Calculated properties

- cubic GaMo$_6$As (space group Pm$\bar{3}$, no. 200): GGA-PBEsol calculated band gap 0.00 eV
- hexagonal MoTaSe$_2$Te$_2$ (space group P$\bar{6}$m2, no. 187), -2.4% uniaxial deformation along [1$\bar{1}$00]: optB88-vdW calculated band gap 0.00 eV
- monoclinic ordered Ba$_{0.5}$Ca$_{0.5}$HfO$_3$ (space group Pm, no. 6): HSE calculated band gap 5.07 eV
- rhombohedral ordered Ga$_{0.75}$Sc$_{0.125}$In$_{0.125}$N (space group R$\bar{3}$m, no. 166): r2SCAN+rVV10 calculated band gap 1.13 eV
- TiCoCu2 (space group P4mm), +1.5% biaxial strain in the (001) plane, other dimensions held: GGA-PBE calculated band gap 0.00 eV
- Sc2GaAlO6 (space group P-6m2), +1.5% biaxial strain in the (10-10) plane: HSE calculated band gap 4.84 eV
- tetragonal LiK$_3$Cs$_2$O$_2$Te (space group P$\bar{4}$m2, no. 115): DFT-LDA calculated band gap 0.51 eV
- orthorhombic InBSb$_2$ (space group Pmma, no. 51): r2SCAN+rVV10 calculated band gap 0.00 eV
- monoclinic ordered Ge$_{0.5}$Sn$_{2.5}$N$_4$ (space group Pm, no. 6): PW91 calculated band gap 0.24 eV
- hexagonal ordered Hf$_{0.5}$Zr$_{0.5}$FeAl (space group P$\bar{6}$2m, no. 189): GGA-PBE calculated band gap 0.00 eV
- MgInAlO4 (space group R3m), +1% uniaxial strain along [1-100]: HSE06+D4 calculated band gap 4.04 eV
- tetragonal PbZnO$_2$ (space group P4mm, no. 99), -2% uniaxial deformation along [100]: rev-vdW-DF2 calculated band gap 1.58 eV
- wurtzite InAs: HSE calculated band gap 0.19 eV; vs experiment: InAs (wurtzite, P63mc): band gap = 0.44 eV (nanostructure, 300 K, polarized photocurrent spectroscopy)
- rhombohedral RuZrN$_2$ (space group R$\bar{3}$m, no. 166), (0001) biaxial strain, ε$_∥$ = +2%, ε$_⊥$ = 0: DFT-LDA calculated band gap 0.38 eV
- hexagonal AuScSi (space group P$\bar{6}$m2, no. 187), under biaxial strain of -1.5% in the (0001) plane: WC calculated band gap 0.00 eV
- wurtzite CuI (space group P6$_3$mc, no. 186), +3% uniaxial deformation along [0001]: PBEsol0 calculated band gap 2.43 eV; vs experiment: unstrained CuI (sphalerite, F-43m): band gap = 2.95 eV (298 K, direct)